DFT results

Hf$_2$SSe$_5$Zr (P3m1, trigonal) by PBE+D3(BJ) => bulk modulus 37 GPa
Ge2Sc2SeTe4 (Cm) by DFT (PBEsol) => bulk modulus 44 GPa
CdS$_3$Se$_3$Zn$_5$ (Cm, monoclinic) by SevenNet-0 (machine-learned potential) => bulk modulus 60 GPa
cadmium(II) oxide (F$\bar{4}$3m, cubic) by DFT-LDA => bulk modulus 118 GPa [experiment: CdO (Fm-3m): bulk modulus 140 GPa]
LaPPb$_2$S$_6$ (C2/m, monoclinic) by PET-MAD-S 1.6 (machine-learned potential) => bulk modulus 52 GPa
AuC$_2$GaMn$_6$ (P4/mmm, tetragonal) by SevenNet-l3i5 (machine-learned potential) => bulk modulus 172 GPa
Cl$_6$Cs$_2$GaLi (P4/mmm, tetragonal) by PET-OMat-S (machine-learned potential) => bulk modulus 18 GPa
rutile GeO2 (P42/mnm) by SevenNet-0 (machine-learned potential) => bulk modulus 196 GPa [experiment: bulk modulus 259 GPa (single crystal, ultrasonics)]
NiRu (P4/mmm, tetragonal) by PET-OMat-S (machine-learned potential) => bulk modulus 244 GPa
nitratine (NaNO3) (R-3c) by DFT (PBEsol) => bulk modulus 30 GPa [experiment: bulk modulus 26.7 GPa]
Lu$_2$O$_7$Pb$_2$ (C2/m, monoclinic) by DFT (PBEsol) => bulk modulus 97 GPa
Ge$_3$Se$_2$SnTe$_2$ (Pm, monoclinic) by DFT-LDA => bulk modulus 33 GPa
boron nitride (P$\bar{6}$m2, hexagonal) by rev-vdW-DF2 => bulk modulus 140 GPa [experiment: BN (zincblende, F-43m): bulk modulus 358 GPa]
Mo$_2$N$_3$V (P$\bar{6}$, hexagonal) by PET-OMat-S (machine-learned potential) => bulk modulus 291 GPa
hcp elemental silver (P6$_3$/mmc, hexagonal) by r2SCAN meta-GGA => bulk modulus 104 GPa [experiment: Ag (fcc, Fm-3m): bulk modulus 104 GPa]
bismuth (Im$\bar{3}$m, cubic) by PET-MAD-S 1.6 (machine-learned potential) => bulk modulus 56 GPa [experiment: Bi (R-3m): bulk modulus 31.5 GPa (300 K)]
In$_2$Ni (Fm$\bar{3}$m, cubic) by DFT (PBEsol) => bulk modulus 93 GPa
zinc germanium nitride (R$\bar{3}$m, rhombohedral) by optB88-vdW => bulk modulus 197 GPa
fcc aluminum by DFT (PBEsol) => bulk modulus 92 GPa [experiment: bulk modulus 70 GPa]
rock-salt lutetium monosulfide by PBE+D3(BJ) => bulk modulus 115 GPa
Bi$_2$Ca$_2$Zn (Ibam, orthorhombic) by PET-OMat-S (machine-learned potential) => bulk modulus 34 GPa
Al$_2$AsSb (R3m, rhombohedral) by PBE+D3(BJ) => bulk modulus 61 GPa
TlSe-type InTe$_2$Tl (I4/mcm, tetragonal) by DFT (PBEsol) => bulk modulus 27 GPa [experiment: bulk modulus 19.4 GPa (tetragonal TlSe-type (B37), powder, high-pressure synchrotron XRD)]
CHf$_2$N (P4/mmm, tetragonal), on the lattice of Ti2CN by SevenNet-l3i5 (machine-learned potential) => bulk modulus 546 GPa